Calculated properties

| crystal | space group | system | lab value | method | calculated band gap [eV] |
|---|---|---|---|---|---|
| KSbSe2 | R-3m, No. 166 | - | - | r²SCAN | 0.93 |
| NbHfP2 | R3m, No. 160 | - | - | optB88-vdW | 0.00 |
| LaRh2B2O | I4/mmm | +4.5% shear strain between [110] and [001] | - | rev-vdW-DF2 | 0.00 |
| ScGaN2 | R-3m | at 5 GPa | - | M05-2X | 5.57 |
| TaAlCa2O6 | Fm-3m, No. 225 | on the lattice of Sr2AlTaO6 | - | PBEsol | 3.55 |
| AlNiSc2 | Pmm2, No. 25 | - | - | HSE06 | 0.00 |
| PtTa5 | C2/m, No. 12 | +0.75% biaxial strain in the (100) plane | - | HSE06 | 0.00 |
| yttrium platinum antimonide | F-43m, No. 216 | - | band gap 0.16 eV (high-temperature resistivity) | r2SCAN0 | 1.56 |
| GaInPt10 | C2/m, No. 12 | - | - | r²SCAN | 0.00 |
| In3ZnAsS4 | P1, No. 1 | - | - | r2SCAN+D4 | 1.69 |
| TaCu3S2Te2 | Cmm2, No. 35 | - | - | HISS+SOC | 2.05 |
| LiScSSe | R3m, No. 160 | - | - | r2SCANh | 2.46 |